Simulation summary

HISS gives a (100)-oriented slab of IrCaP (~8 Å thick, indexed on the ordered crystal's axes, outermost Ca replaced by La) a calculated bandgap of 0.0 eV.
HSE06 gives a (110) film of RbK4F5 (about 11 Å thick ({321} on the underlying cubic axes), with Tl for the outermost K) a calculated bandgap of 5.9 eV.
TASK predicts that a freestanding sheet of BiCaBS4 (space group C2/m) (1 layer thick) has a calculated bandgap of 3.3 eV.
HISS predicts that ScIrGa (space group Pnma) has a calculated bandgap of 0.0 eV.
r2SCAN gives Co3Mn2Ge (space group P-3m1) a calculated bandgap of 0.0 eV.
HISS predicts that a (10-10) film of MgPdGa (about 8 Å thick (on the ordered crystal's own axes), with Y for the outermost Ga) has a calculated bandgap of 0.0 eV.
PBE0-1/3 predicts that Sr2SbNO3 (space group Cmcm) has a calculated bandgap of 3.4 eV.
LDA predicts that MoWTa2 (space group P4mm) has a calculated bandgap of 0.0 eV.
GW (G0W0@PBE) predicts that a freestanding sheet of SbSeCl (space group P21/m) (1 layer thick) has a calculated bandgap of 2.4 eV.
PBEsol gives AlBNSb (space group P3m1) a calculated bandgap of 0.0 eV.
HISS predicts that In4Ni3(1 1 0) surface (space group C2/m) (t_film = 7.8 Å) has a calculated bandgap of 0.0 eV.
Experiment gives bulk Hf2SSe3 (alloy, P-3m1) a band gap of 1.35 eV (300 K, optical absorption edge). r²SCAN+D3(BJ) gives a freestanding sheet of Hf2SSe3 (space group P21/m) (1 layer thick) a calculated bandgap of 1.1 eV.